First-principles data

1. ordered TiGe0.5Si0.5 in P2_1/m: r²SCAN volume 15.3 Å³/atom
2. Ba1 Cu2 Sn2 in C2/m: r²SCAN volume 24.5 Å³/atom
3. Ru5Ir3 in Pmm2: r²SCAN volume 13.8 Å³/atom
4. Sc3HfRh2 in Pmc21: r²SCAN volume 19.6 Å³/atom
5. Cs2 Cu1 Mo1 S4 in Fddd: r²SCAN+rVV10 volume 29.4 Å³/atom
6. NdSb in Fm-3m: r²SCAN+rVV10 volume 32.3 Å³/atom; vs experimental value: volume 31.54 Å³/atom (diffraction)
7. LaZr2Cu in P4mm: r²SCAN volume 23.6 Å³/atom
8. As2 K2 O1 Sc1 Ti1 in Immm: r²SCAN volume 22.1 Å³/atom
9. Au1 Ba2 Pt2 in C2/c: r²SCAN volume 26.0 Å³/atom
10. β-Cu2P2O7 in C2/m: r²SCAN+U volume 11.0 Å³/atom; vs experimental value: volume 10.91 Å³/atom (diffraction)
11. Pr1 Rh1 Zn1 in Pnma: r²SCAN volume 20.2 Å³/atom
12. Na3Pt4Ge4 in I-43m: r²SCAN volume 20.2 Å³/atom
13. K2 Sb2 Se5 in P-1: r²SCAN+rVV10 volume 31.8 Å³/atom
14. Mg4 Sr1 in I4/m: r²SCAN volume 28.1 Å³/atom; vs experimental value: Mg4 Sr1 (P63/mmc): volume 30.15 Å³/atom (diffraction)
15. GdLuCu2O2S2 in P4mm: r²SCAN volume 15.0 Å³/atom
16. CaPd2InGa in P4/nmm: r²SCAN volume 20.4 Å³/atom
17. PbHg2F8 in I-42m: r²SCAN volume 14.6 Å³/atom
18. Pt12 Sn3 V1 in P4/mmm: r²SCAN volume 15.9 Å³/atom
19. C11H11N3S2 in P-1: r²SCAN+rVV10 volume 10.0 Å³/atom
20. Al1 B2 Ir5 Ti2 in P4/mbm: r²SCAN volume 12.8 Å³/atom
21. NiGaS2 in P-4m2: r²SCAN volume 17.9 Å³/atom
22. ordered Ba1.5Ca0.5SbO3 in P-3m1: r²SCAN volume 18.5 Å³/atom
23. C1 Hf1 Se1 Zr1 in P-6m2: r²SCAN volume 16.2 Å³/atom
24. Ge1 Ir1 O4 in Cmmm: r²SCAN volume 10.1 Å³/atom
25. La1 Li1 Tl2 in Fm-3m: r²SCAN volume 26.9 Å³/atom
26. Ba3Sn5 in Fdd2: r²SCAN volume 37.9 Å³/atom; vs experimental value: Ba3Sn5 (Cmcm): volume 34.51 Å³/atom (diffraction)
27. Cl2 Cs3 O1 Rb1 in Immm: r²SCAN+rVV10 volume 37.3 Å³/atom
28. Li3MnSiO4(CO3) in P21/m: r²SCAN+U volume 10.0 Å³/atom
29. Br1 Rb3 S1 in Pnma: r²SCAN+rVV10 volume 38.0 Å³/atom
30. K4Sr2TiP4 in Cc: r²SCAN+rVV10 volume 29.6 Å³/atom
31. Ba2 Bi1 Sn1 Te5 in Cmc2_1: r²SCAN+rVV10 volume 37.2 Å³/atom
32. Au1 Ca3 Cu1 in C2/m: r²SCAN volume 27.4 Å³/atom